Simulation summary

We ran GW (G0W0@r2SCAN) on iron(II) diphosphate (C2/m, monoclinic) (+0.5% [010] uniaxial strain) (remark: doubtful: this method may have relaxed the cell to another structure than the given one) and found that its computed VBM–CBM gap is 2.67 eV.
We ran vdW-DF3-opt1 on WRb2ClI2Br3 (Fmm2, orthorhombic) (-0.5% [100] uniaxial strain) and found that its computed VBM–CBM gap is 0.00 eV.
When Y4Zn2Al (R-3m) (on the lattice of Ca4Zn2Al) is calculated with AM05, the computed VBM–CBM gap is 0.00 eV.
We ran HSEsol on ScHfBi (P4/nmm) and found that its computed VBM–CBM gap is 0.00 eV.
We ran AM05 on Ti4Sn3SrO12 (Amm2, orthorhombic) and found that its computed VBM–CBM gap is 1.25 eV.
We ran HSE06 hybrid DFT on Hg3Zn3S4Te2 (P3m1, trigonal) and found that its computed VBM–CBM gap is 0.00 eV.
We ran HSE06 hybrid DFT on Ga6InP7 (I-4m2, tetragonal) (ε_biax = +1% in the (110) plane) and found that its computed VBM–CBM gap is 2.13 eV.
When Ni6CrHf (Pmm2, orthorhombic) is calculated with r2SCAN meta-GGA, the computed VBM–CBM gap is 0.00 eV.
We ran LAK on K4Pb4As2SbP (Cm) and found that its computed VBM–CBM gap is 0.63 eV.
We ran TASK on AlS2 (P-1) and found that its computed VBM–CBM gap is 2.54 eV.
We ran HSE06 hybrid DFT on rocksalt titanium(II) oxide and found that its computed VBM–CBM gap is 0.00 eV.
We ran HISS on manganese aluminium boride MAB phase (-1% [001] uniaxial strain) and found that its computed VBM–CBM gap is 0.00 eV. In experiments on unstrained Mn2AlB2 (Cmmm), the band gap is 0 eV (metallic, no gap).